r²SCAN+U ΔSCF, scaled to measurement predicts that Sr₂AlO₃Br [P2₁/c, no. 14] has a predicted lowest Ce³⁺ 4f → 5d excitation energy of 3.36 eV.
r²SCAN+U ΔSCF, scaled to measurement predicts that hexagonal BaAl₂O₄ [P6₃, no. 173] (remark: in a strongly distorted host) has a predicted lowest Ce³⁺ 4f → 5d excitation energy of 3.83 eV.
PBEsol ΔSCF, scaled to measurement gives γ-Y₂Si₂O₇ a predicted lowest Ce³⁺ 4f → 5d excitation energy of 3.67 eV.
PBEsol ΔSCF, scaled to measurement predicts that double perovskite Ba₂YSbO₆ [Fm3̄m, no. 225] has a predicted lowest Ce³⁺ 4f → 5d excitation energy of 3.32 eV.
r²SCAN+U ΔSCF, scaled to measurement predicts that Ca₂Si₅N₈ [Cc, no. 9] has a predicted lowest Ce³⁺ 4f → 5d excitation energy of 3.03 eV.
r²SCAN+U ΔSCF, scaled to measurement predicts that X1-La₂SiO₅ has a predicted lowest Ce³⁺ 4f → 5d excitation energy of 3.45 eV.
PBEsol ΔSCF, scaled to measurement gives SrB4O7 [Pmn21] a predicted lowest Ce³⁺ 4f → 5d excitation energy of 4.37 eV.
r²SCAN+U ΔSCF, scaled to measurement gives LuP₃O₉ [Cc, no. 9] a predicted lowest Ce³⁺ 4f → 5d excitation energy of 4.18 eV.